Within r2SCAN+D3(BJ), ZnTe (F-43m) (-0.5% biaxial strain in the (001) plane) is found to have a volume of 27.6 Å^3/atom. Measurements on unstrained ZnTe (F-43m) find a volume of 28.22 Å³/atom (diffraction).
Within MACE-MPA-0 (machine-learned potential), orthorhombic Hf2CAl (Imm2) is found to have a volume of 15.6 Å^3/atom.